Calculated properties

According to PBE, Co₇Mn₆ (R-3m, rhombohedral) has an enthalpy of formation of 0.07 eV/atom.
At the r2SCAN level, CuMgMn3Ti3O12 (P1) (remark: the magnetic order is undecided) shows a magnetic moment of 0.00 Bohr magnetons per atom.
At the r²SCAN+U level, NiAuF6 (R-3) shows a maximum atomic magnetic moment μ_max of 1.66 μ_B, a magnetisation μ0M of 0.12 T and an energetic preference for ferromagnetism over the lowest-lying alternative ordering of 4 meV per magnetic atom.
At the r²SCAN+U level, Mn3SbO6 (R3) shows an enthalpy of formation of -1.91 eV/atom.
When MnCsF4 (P4/n) is measured, the volume is 17.45 Å³/atom (293 K, diffraction). At the r²SCAN+U level, MnCsF₄ (P4/n, tetragonal) shows an average volume per atom of 16.8 Å^3/atom.
At the r2SCAN level, WTaB₄ (P-6m2, hexagonal) shows an enthalpy of formation of -0.33 eV/atom.
According to r2SCAN, Pb₂CdHgSr₄ (P4/mmm, tetragonal) has a magnetic moment of 0.00 Bohr magnetons per atom.
According to HSE06, CsAuF2 (I4/mcm) has an enthalpy of formation of -1.74 eV/atom.
According to r2SCAN, AlWFe₂ (Fm-3m, cubic) has an average volume per atom of 12.8 Å^3/atom.
As measured, GaFeNi2 (orthorhombic martensite) has a saturation moment per atom of 0.792 μB (5 K). At the r2SCAN level, GaFeNi₂ (Fm-3m, cubic) shows a magnetic moment of 0.94 Bohr magnetons per atom.
According to r²SCAN+rVV10, CsH2AsO4 (Fdd2) has a magnetic moment of 0.00 Bohr magnetons per atom.
At the r²SCAN+rVV10 level, Ca3La2Sb4 (P-3m1) shows a magnetic moment of 0.00 Bohr magnetons per atom.
According to r²SCAN+rVV10, AcCl₂F (P6₃/mmc, hexagonal) has a calculated lowest direct bandgap of 5.43 eV.
At the r2SCAN level, VTaGeC (P-6m2, hexagonal) shows a magnetic moment of 0.00 Bohr magnetons per atom.
According to r²SCAN+U, NaVCl3 (Cmcm) has an average volume per atom of 25.1 Å^3/atom.
Experimentally, NiSe2 (Pa-3) has a volume of 17.67 Å³/atom (diffraction). According to r2SCAN, pyrite-type NiSe₂ has an average volume per atom of 18.3 Å^3/atom.